DFT results

PtCuAl4 in I422, no. 97 / SevenNet-0 (machine-learned potential) / volume per atom 15.7 Å³/atom
Cr3TaCN3 in P3m1, no. 156 / GGA-PBEsol / volume per atom 8.7 Å³/atom
ordered LaIn4.5Ga1.5 in Cm, no. 8 / GGA-PBEsol / volume per atom 24.6 Å³/atom
ordered Sn0.25Si0.25Ge0.5 in P3m1, no. 156 / GFN1-xTB (tight binding) / volume per atom 25.3 Å³/atom
AgRh3 in Pm-3m, no. 221 / PET-OMat-S (machine-learned potential) / volume per atom 14.9 Å³/atom
ordered CdS0.8Te0.2 in R3m, no. 160 / GGA-PBEsol / volume per atom 26.5 Å³/atom
Mg3F2Br4 in I4/mmm, no. 139 / PET-MAD-S 1.6 (machine-learned potential) / volume per atom 25.4 Å³/atom
ordered Hf0.5Ti0.5O2 in P-421m, no. 113 / LDA / volume per atom 11.1 Å³/atom
antifluorite Na2O / GGA-PBEsol / volume per atom 14.1 Å³/atom [observed: volume = 14.25 Å³/atom (diffraction)]
CdZnO2 in R3m / SevenNet-l3i5 (machine-learned potential) / volume per atom 14.6 Å³/atom
ε-Ag3Sn in Pmmn / LDA / volume per atom 17.8 Å³/atom [observed: volume = 18.49 Å³/atom (diffraction)]
ordered Sn0.5Ge0.5O2 in P-421m, no. 113 / SevenNet-l3i5 (machine-learned potential) / volume per atom 11.2 Å³/atom
α-Fe / r²SCAN / volume per atom 11.7 Å³/atom [observed: volume = 11.73 Å³/atom (diffraction)]
stishovite (SiO2) in P42/mnm / r²SCAN+D3(BJ)-ATM / volume per atom 7.7 Å³/atom [observed: volume = 7.75 Å³/atom (diffraction)]
hcp Sr / GGA-PBEsol / volume per atom 52.3 Å³/atom [observed: Sr (Fm-3m): volume = 56.32 Å³/atom (diffraction)]
FeCoB in Ima2, no. 46 / PET-OMat-S (machine-learned potential) / volume per atom 8.9 Å³/atom
Mg3SbAs in C2/m / PBE+D3(BJ) / volume per atom 23.6 Å³/atom
HfMoP in P-62m, no. 189 / PET-MAD-S 1.6 (machine-learned potential) / volume per atom 15.7 Å³/atom
Al in Fm-3m / GGA-PBE / volume per atom 16.5 Å³/atom [observed: volume = 16.41 Å³/atom (diffraction)]
MgHfO3 in R-3, no. 148 / GGA-PBE / volume per atom 11.7 Å³/atom
PtPdTe4 in P21/c, no. 14 / GGA-PBE / volume per atom 25.5 Å³/atom
AlSb in F-43m / LDA / volume per atom 28.5 Å³/atom [observed: volume = 28.86 Å³/atom (diffraction)]
Mg2HfTiO6 in P4mm / SevenNet-l3i5 (machine-learned potential) / volume per atom 13.5 Å³/atom
ordered PbSe0.5Te0.5 in R-3m, no. 166 / LDA / volume per atom 30.5 Å³/atom
HfV2C3 in Immm, no. 71 / PET-OMat-S (machine-learned potential) / volume per atom 10.2 Å³/atom
ilmenite CdSnO3 in R-3, no. 148 / GGA-PBEsol / volume per atom 13.1 Å³/atom
PtPdGe2 in Pmc21, no. 26 / GGA-PBE / volume per atom 16.8 Å³/atom
Hf2ZrTiTe8 in P2/m, no. 10 / optB88-vdW / volume per atom 29.9 Å³/atom
TiGeSi in C2/c, no. 15 / PET-OMat-S (machine-learned potential) / volume per atom 15.2 Å³/atom
Ba3SrSn4O12 in Pmm2, no. 25 / GGA-PBEsol / volume per atom 14.0 Å³/atom
ordered Ge0.5Sn0.5C in R3m, no. 160 / GGA-PBE / volume per atom 14.8 Å³/atom
Hf4AgZnAl2Ga4 in P-1 / GGA-PBEsol / volume per atom 16.7 Å³/atom